Calculated properties

formula; symmetry; case; functional; remark; result; experimental value
V5Al4; I4/mmm; biaxial ε∥ = +1%, (110) plane; MACE-MPA-0 (machine-learned potential); -; volume 14.3 Å^3/atom; -
ScAuSnS3; Cmcm; lattice parameters set to YAuSnS3 values; DFT (r2SCAN); -; computed minimum vertical band gap 1.324 eV; -
Hf2S3Te; P3m1; -; v2-sregTM; -; density of states within about 0.2 eV of the Fermi energy 0.228 states/eV per atom; -
NbMnPd6; P4/mmm; -; DFT (r2SCAN); -; formation enthalpy -0.46 eV per atom; -
CaMgTi4O10; Amm2; +1% uniaxial strain along [001]; r²SCAN+D3(BJ); -; volume 13.8 Å^3/atom; -
Ag2CdCa3Ga2S8; P1; under 8 GPa pressure; hybrid DFT (HSE06); -; computed bandgap 3.03 eV; -
MnFeCo2Pb2; Pmc21; lattice parameters set to MnFeCo2Ge2 values; DFT-PBEsol; -; "average nearest-neighbor distance 2.311 Å; ⟨d⟩ from the Pb site to its 9 NNs 2.504 Å"; -
Xe; Im-3m; at 0.5 GPa; HSE06+D3; -; computed bandgap 7.40 eV; Xe (Fm-3m) at ambient pressure: band gap 9.29 eV
PdSi2; I4/mmm; -; hybrid DFT (HSE06); -; computed bandgap 0.00 eV; -
Co2Ni2GeSi; P4/mmm; lattice parameters set to Ni2Pd2GeSi values; DFT (r2SCAN); -; total magnetic moment per atom 0.16 μB per atom; -
Co5Zn3; Cmmm; -; DFT-PBEsol; -; volume 11.3 Å^3/atom; -
orthorhombic tridymite (SiO2); C2221; +2% uniaxial strain along [100]; HSE06+BSE; -; "binding energy of the lowest Q = 0 exciton 1.375 eV; n_BSE(589 nm) 1.540"; "unstrained SiO2 (quartz, P3121): refractive index 1.5 (at 2000 nm); unstrained SiO2 (α-quartz, P3121): exciton binding energy 0.6 eV (single crystal, approximate, absorption edge minus first exciton peak)"
VS2; Pa-3; -; HSE06+D3(BJ); doubtful: it includes the strain energy of another functional's geometry; E − E_1T -265.1 meV atom⁻¹; -
LaCu2O4; I41/a; -; MACE-MPA-0 (machine-learned potential); without LO-TO splitting; maximum zone-center phonon frequency (no LO-TO splitting) 561 cm⁻¹; -
Ge2Si; I4/mmm; -; DFT-PBEsol; -; volume 19.1 Å^3/atom; -
NaCl-type SrO; -; +3% biaxial strain parallel to (110), zero out-of-plane strain; PET-OMAD-S (machine-learned potential); -; "total energy per atom referenced to zero strain 19.14 meV atom⁻¹; average in-plane normal stress (+ tensile, − compressive) 5.709 GPa"; -
Lu2ZnNi2; Immm; -; BLYP; doubtful: it includes the strain energy of another functional's geometry; formation enthalpy -0.52 eV per atom; -
Ti3VMoC5; Cm; -; hybrid DFT (HSE06); -; formation enthalpy -0.74 eV per atom; -
C6H14N2; P21/c; biaxial ε∥ = +0.75%, (001) plane; HSE06+D3; -; longest center-to-vertex distance in the C coordination polyhedron 1.105 Å; -
Ti2CoPd2Si4; P-3m1; +1.6% uniaxial strain along [11-20], other dimensions held; hybrid DFT (HSE06); -; computed bandgap 0.00 eV; -
SrCF; C2/m; -; DFT (LDA); doubtful: it includes the strain energy of another functional's geometry; formation enthalpy -2.00 eV per atom; -
LuScSi; I4/mmm; -; PBEsol+SOC; doubtful: the average over energy may be far from the value at the Fermi level itself, and can even change the other way; density of states within about 0.2 eV of the Fermi energy 1.213 states/eV per atom; -
TaMoRuCo4Rh; Amm2; ε_[100] = -3%, uniaxial; hybrid DFT (HSE06); -; computed bandgap 0.00 eV; -
ScGe2GaTe5; P3m1; -; DFT (LDA); -; density of states within about 0.2 eV of the Fermi energy 0.374 states/eV per atom; -
Cu4MgCd3Bi4; P-43m; -; PBEsol+D3(BJ); -; density of states within about 0.4 eV of the Fermi energy 0.322 states/eV per atom; -
Ge5SnS5Se; P3m1; under 4.5 GPa pressure; DFT (LDA); -; volume 18.7 Å^3/atom; -
ZnS; P63mc; under 5 GPa pressure; DFT-PBEsol; -; volume 18.2 Å^3/atom; ZnS (8-layer polytype, P63mc) at ambient pressure: volume 19.71 Å³/atom (diffraction)
BaCdAsF; P4/nmm; ε_[001] = +1.5%, uniaxial; hybrid DFT (HSE06); -; electron effective mass 0.26 mₑ; -
Au2AsPSe8; P-4; -; TM; doubtful: it relaxed to a cell whose proportions differ from the given one's by over 8%; volume 24.0 Å^3/atom; -
C14H16P2S6; P-1; under 4 GPa pressure; HSE06+D3(BJ); -; volume 9.6 Å^3/atom; -
Ba5As2OSe; P4/mmm; -; SevenNet-0 (machine-learned potential); -; "elastic stiffness c44 12.39 GPa; Poisson's ratio νH in the Hill approximation 0.276; longitudinal wave velocity of the polycrystalline aggregate 3.075 km/s; polycrystalline transverse sound velocity 1.711 km/s; elastic Debye temperature θD 172.0 K"; -
MnCo2Pd9; P4/mmm; -; hybrid DFT (HSE06); -; computed bandgap 0.00 eV; -